First-principles data

When tetragonal BaMg2Ag4 [I4/mmm] is calculated with r2SCAN+rVV10, the calculated band gap is 0.00 eV. We ran AM05 on trigonal ZrSiC2 [P3m1] (+2.4% (0001) biaxial strain, out-of-plane dimension fixed) and found that its calculated band gap is 1.01 eV. When tetragonal Ti2TaIr [P4_2/mmc] is calculated with r²SCAN, the calculated band gap is 0.00 eV. When tetragonal Au2Cu3 [I4/mmm] (under 3 GPa pressure) is calculated with rVV10, the calculated band gap is 0.00 eV. We ran r2SCAN+D3(BJ)-ATM on monoclinic Li2SiS3 [Cc] and found that its calculated band gap is 3.70 eV. We ran DD-RSH-CAM on GaAl3N4 [R-3m] and found that its calculated band gap is 5.31 eV. In the lab, Al0.75Ga0.25N (alloy, wurtzite, P63mc) shows a band gap of 5.25 eV (film, 300 K, deep-UV photoluminescence). When LiNbO3-type zinc tin trioxide is calculated with GW (G0W0 from r2SCAN), the calculated band gap is 3.35 eV. Measurements on it find a band gap of 3.4 eV. We ran HSE on BaTlO6I [P312] and found that its calculated band gap is 3.38 eV.